Q: What does PBEsol give for zinc silicon arsenide (ZnSiAs2) in R3m, no. 160 (at 3 GPa) (remark: without LO-TO splitting)?
A: The highest Γ-point phonon frequency is 442 cm-1.

Task: estimate the HSE06 result for ZrIr2Ga in I4/mmm, no. 139 (on the lattice of TiIr2Ga) (remark: without LO-TO splitting).
Answer: highest Γ-point phonon frequency 282 cm-1

Task: estimate the r²SCAN result for Ca2BiBr in R-3m, no. 166 (-1% uniaxial strain along [0001]) (remark: without LO-TO splitting).
Answer: highest Γ-point phonon frequency 200 cm-1

Q: What does HSEsol give for SrCuGe in I41md, no. 109 (remark: without LO-TO splitting)?
A: The highest Γ-point phonon frequency is 204 cm-1.

Q: What does SevenNet-0+D3(BJ) (machine-learned potential) give for Ba2MgF6 in P-3m1, no. 164 (remark: without LO-TO splitting)?
A: The highest Γ-point phonon frequency is 429 cm-1.

Q: What does HSE06+D3(BJ) give for 3R-TaSe2 in R3m (at 6 GPa) (remark: without LO-TO splitting)?
A: The highest Γ-point phonon frequency is 282 cm-1.

Q: What does r²SCAN give for Pb5Se3Te2 in R3m (remark: without LO-TO splitting)?
A: The highest Γ-point phonon frequency is 166 cm-1.

Task: estimate the rev-vdW-DF2 result for 2H-MoTe2 in P63/mmc (+1% uniaxial strain along [11-20]) (remark: without LO-TO splitting).
Answer: highest Γ-point phonon frequency 283 cm-1
Experiment gives unstrained MoTe2 (P63/mmc) a highest zone-centre phonon of 290 cm⁻¹ (micro-Raman).

Task: estimate the PBEsol result for MnNi2CuN in P4/mmm, no. 123 (remark: not the ground state; without LO-TO splitting).
Answer: highest Γ-point phonon frequency 613 cm-1

Q: What does PBEsol give for Sc2SbAsO6 in R3m (remark: without LO-TO splitting)?
A: The highest Γ-point phonon frequency is 744 cm-1.

Q: What does PBEsol give for BaSrSTe in R3m, no. 160 (remark: without LO-TO splitting)?
A: The highest Γ-point phonon frequency is 179 cm-1.

Q: What does PBEsol give for Mg2Pd2Al in Immm, no. 71 (+1.5% uniaxial strain along [001]) (remark: without LO-TO splitting)?
A: The highest Γ-point phonon frequency is 379 cm-1.